DFT-r2SCAN run on Ga4NP2As [R3m], at 6 GPa finished: cell parameter a = 3.668 angstrom, unit cell dimension c = 36.10 angstrom, crystal density = 5.089 g/cm^3, average nearest-neighbor distance = 2.186 angstrom, average distance from the Ga site to its first coordination shell = 2.248 angstrom
DFT-r2SCAN run on BaAu2O4 [I41/a], +1.2% uniaxial strain along [001] finished: cell parameter a = 6.439 angstrom, unit cell dimension c = 10.39 angstrom, crystal density = 9.175 g/cm^3, average nearest-neighbor distance = 2.118 angstrom, d_min(Ba–first shell) = 2.759 angstrom, distance from barium to the furthest atom in its first coordination sphere = 2.782 angstrom [observed: unstrained BaAu2O4 (I41/a): a = 6.43, c = 10.251 Å (diffraction)]
DFT-HSE06 run on Pb2Sn2HgS5 [Cm], -0.75% biaxial strain in the (010) plane finished: cell parameter a = 7.311 angstrom, unit-cell parameter b = 4.229 angstrom, unit cell dimension c = 16.67 angstrom, crystal density = 6.527 g/cm^3, average nearest-neighbor distance = 2.633 angstrom, d_min(S–first shell) = 2.360 angstrom
DFT-HSE06 run on cesium hexafluoroaurate(V) [R-3m], -0.5% biaxial strain in the (0001) plane finished: cell parameter a = 8.142 angstrom, unit cell dimension c = 8.211 angstrom, crystal density = 4.691 g/cm^3, average nearest-neighbor distance = 2.056 angstrom, d_min(Au–first shell) = 1.895 angstrom, distance from gold to the furthest atom in its first coordination sphere = 1.895 angstrom
DFT-r2SCAN run on HfSiC2 [R3m] finished: cell parameter a = 3.299 angstrom, unit cell dimension c = 16.68 angstrom, crystal density = 7.308 g/cm^3, average nearest-neighbor distance = 1.965 angstrom
DFT-HSE06 run on thortveitite-type indium pyrosilicate finished: cell parameter a = 6.635 angstrom, unit-cell parameter b = 8.642 angstrom, unit cell dimension c = 4.715 angstrom, crystal density = 5.014 g/cm^3, average nearest-neighbor distance = 1.714 angstrom, conventional unit-cell parameter β = 102.9 degrees [observed: a = 6.626, b = 8.604, c = 4.707 Å (single crystal, 300 K, single-crystal X-ray diffraction, on the paper's own axes), density 5112 kg/m³]
DFT-r2SCAN run on MgCu2GeTe4 [I-42m], +1.5% biaxial strain in the (001) plane finished: cell parameter a = 6.260 angstrom, unit cell dimension c = 11.75 angstrom, crystal density = 5.299 g/cm^3, average nearest-neighbor distance = 2.623 angstrom, d_min(Te–first shell) = 2.585 angstrom, distance from tellurium to the furthest atom in its first coordination sphere = 2.827 angstrom
DFT-r2SCAN run on ordered WGe0.5Si1.5 [Cm] finished: cell parameter a = 8.531 angstrom, unit-cell parameter b = 3.240 angstrom, unit cell dimension c = 6.484 angstrom, crystal density = 10.51 g/cm^3, average nearest-neighbor distance = 2.597 angstrom, conventional unit-cell parameter β = 112.3 degrees
DFT-r2SCAN run on ordered Zn0.75Cd0.25S0.25Se0.5Te0.25 [P1], -0.8% uniaxial strain along [001] finished: cell parameter a = 5.843 angstrom, unit-cell parameter b = 5.849 angstrom, unit cell dimension c = 7.029 angstrom, crystal density = 5.286 g/cm^3, average nearest-neighbor distance = 2.442 angstrom, d_min(Zn–first shell) = 2.349 angstrom
DFT-HSE06 run on chalcopyrite CuInS2 [I-42d] finished: cell parameter a = 5.551 angstrom, unit cell dimension c = 11.19 angstrom, crystal density = 4.673 g/cm^3, average nearest-neighbor distance = 2.378 angstrom, mean nearest-neighbour (NN) distance of copper for a coordination number of 4 = 2.345 angstrom [observed: a = 5.523, c = 11.133 Å (diffraction), density 4.75 g/cm³ (chalcopyrite)]
DFT-r2SCAN run on GeSn4C [Cm], at 4.5 GPa finished: cell parameter a = 13.51 angstrom, unit-cell parameter b = 4.037 angstrom, unit cell dimension c = 5.863 angstrom, crystal density = 6.407 g/cm^3, average nearest-neighbor distance = 2.263 angstrom, d_min(Ge–first shell) = 1.959 angstrom
DFT-r2SCAN run on ReB2 [R-3m] finished: cell parameter a = 2.965 angstrom, unit cell dimension c = 20.98 angstrom, crystal density = 12.96 g/cm^3, average nearest-neighbor distance = 1.913 angstrom, d_min(Re–first shell) = 2.166 angstrom, distance from rhenium to the furthest atom in its first coordination sphere = 2.475 angstrom [observed: ReB2 (P63/mmc): density 12.669 g/cm³ (X-ray)]
DFT-r2SCAN run on Al2B6N5P3 [P3m1], -3% biaxial strain in the (0001) plane finished: cell parameter a = 2.864 angstrom, unit cell dimension c = 19.85 angstrom, crystal density = 3.318 g/cm^3, average nearest-neighbor distance = 1.687 angstrom, d_min(N–first shell) = 1.562 angstrom, distance from nitrogen to the furthest atom in its first coordination sphere = 1.868 angstrom
DFT-r2SCAN run on Mo6B3C [Amm2], -0.5% biaxial strain in the (001) plane finished: cell parameter a = 3.117 angstrom, unit-cell parameter b = 8.386 angstrom, unit cell dimension c = 8.562 angstrom, crystal density = 9.203 g/cm^3, average nearest-neighbor distance = 2.201 angstrom, distance from carbon to the furthest atom in its first coordination sphere = 2.408 angstrom
DFT-PBEsol run on lanthanum polonide [Fm-3m] (remark: doubtful) finished: cell parameter a = 6.543 angstrom, crystal density = 8.251 g/cm^3
DFT-r2SCAN run on BaAg2AlS4 [I222] finished: cell parameter a = 6.718 angstrom, unit-cell parameter b = 6.913 angstrom, unit cell dimension c = 7.900 angstrom, crystal density = 4.601 g/cm^3, average nearest-neighbor distance = 2.430 angstrom
DFT-r2SCAN run on Li2BeSiTe4 [I-4] finished: cell parameter a = 6.313 angstrom, unit cell dimension c = 11.06 angstrom, crystal density = 4.228 g/cm^3, average nearest-neighbor distance = 2.544 angstrom, d_min(Li–first shell) = 2.750 angstrom, distance from lithium to the furthest atom in its first coordination sphere = 2.798 angstrom
DFT-r2SCAN run on CaNiC [P42/mmc] finished: cell parameter a = 3.578 angstrom, unit cell dimension c = 7.370 angstrom, crystal density = 3.899 g/cm^3, average nearest-neighbor distance = 2.049 angstrom, mean nearest-neighbour (NN) distance of calcium for a coordination number of 4 = 2.568 angstrom
DFT-r2SCAN run on CaPd2GeAs [Fmm2] (remark: doubtful: the k-mesh, or the interpolation on it, may be too coarse) finished: cell parameter a = 6.101 angstrom, unit-cell parameter b = 6.055 angstrom
DFT-PBEsol run on CuFePtNi3 [P4mm] finished: cell parameter a = 2.592 angstrom, unit cell dimension c = 10.34 angstrom, crystal density = 11.72 g/cm^3, average nearest-neighbor distance = 2.484 angstrom, mean nearest-neighbour (NN) distance of copper for a coordination number of 12 = 2.515 angstrom
DFT-HSE06 run on magnesium sulphate [Pmn21] finished: cell parameter a = 5.924 angstrom, unit-cell parameter b = 4.723 angstrom, unit cell dimension c = 4.645 angstrom, crystal density = 3.076 g/cm^3, average nearest-neighbor distance = 1.568 angstrom [observed: MgSO4 (orthorhombic): density 2.908 g/cm³ (calculated from X-ray cell)]
DFT-r2SCAN run on Ca2Rh3Al [R-3m] finished: cell parameter a = 5.552 angstrom, unit cell dimension c = 11.96 angstrom, crystal density = 6.486 g/cm^3, average nearest-neighbor distance = 2.686 angstrom
DFT-r2SCAN run on Cs2CaCd2Se4 [C2/m], -1% biaxial strain in the (010) plane finished: cell parameter a = 16.40 angstrom, unit-cell parameter b = 4.412 angstrom, unit cell dimension c = 8.372 angstrom, crystal density = 4.879 g/cm^3, average nearest-neighbor distance = 2.896 angstrom, d_min(Cd–first shell) = 2.577 angstrom
DFT-HSE06 run on KRhSe2 [R3m], +3% biaxial strain in the (0001) plane finished: cell parameter a = 3.934 angstrom, unit cell dimension c = 21.23 angstrom, crystal density = 5.250 g/cm^3, average nearest-neighbor distance = 2.726 angstrom, d_min(Se–first shell) = 2.548 angstrom, distance from selenium to the furthest atom in its first coordination sphere = 2.554 angstrom
DFT-r2SCAN run on Lu2BiAsO8 [C2], -1.2% biaxial strain in the (001) plane finished: cell parameter a = 7.116 angstrom, unit-cell parameter b = 10.90 angstrom, unit cell dimension c = 5.038 angstrom, crystal density = 8.857 g/cm^3, average nearest-neighbor distance = 1.919 angstrom, distance from arsenic to the furthest atom in its first coordination sphere = 1.725 angstrom
DFT-HSE06 run on ordered Mg0.25Cd0.75S [P-43m] finished: cell parameter a = 5.829 angstrom, crystal density = 4.107 g/cm^3, average nearest-neighbor distance = 2.492 angstrom, d_min(Mg–first shell) = 2.460 angstrom, distance from magnesium to the furthest atom in its first coordination sphere = 2.460 angstrom
DFT-r2SCAN run on GeSi3C3Sn [R3m] finished: cell parameter a = 3.370 angstrom, unit cell dimension c = 34.24 angstrom, crystal density = 4.609 g/cm^3, average nearest-neighbor distance = 1.986 angstrom
DFT-r2SCAN run on CaMg2H6 [P4/mmm], +0.8% biaxial strain in the (110) plane finished: cell parameter a = 3.690 angstrom, unit cell dimension c = 7.849 angstrom, crystal density = 1.472 g/cm^3, average nearest-neighbor distance = 1.963 angstrom, d_min(H–first shell) = 1.817 angstrom, distance from hydrogen to the furthest atom in its first coordination sphere = 2.107 angstrom
DFT-r2SCAN run on Cd2Sc3InO8 [R-3m] finished: cell parameter a = 6.393 angstrom, unit cell dimension c = 15.72 angstrom, crystal density = 5.394 g/cm^3, average nearest-neighbor distance = 2.137 angstrom, d_min(O–first shell) = 2.123 angstrom, distance from oxygen to the furthest atom in its first coordination sphere = 2.199 angstrom
DFT-r2SCAN run on NiAs-type magnesium selenide [P63/mmc] finished: cell parameter a = 3.841 angstrom, unit cell dimension c = 6.404 angstrom, crystal density = 4.192 g/cm^3, average nearest-neighbor distance = 2.735 angstrom [observed: MgSe (phase not stated): density 4.21 g/cm³]
DFT-r2SCAN run on MgPt4PdSb [P4/mmm] finished: cell parameter a = 3.960 angstrom, unit cell dimension c = 7.543 angstrom, crystal density = 14.50 g/cm^3, average nearest-neighbor distance = 2.710 angstrom
DFT-HSE06 run on NiSnF6 [R-3], at 2.5 GPa finished: cell parameter a = 5.031 angstrom, unit cell dimension c = 13.83 angstrom, crystal density = 4.787 g/cm^3, average nearest-neighbor distance = 1.969 angstrom, d_min(Sn–first shell) = 1.965 angstrom, distance from tin to the furthest atom in its first coordination sphere = 1.965 angstrom [observed: NiSnF6 (R-3) at ambient pressure: a = 5.152, c = 13.763 Å]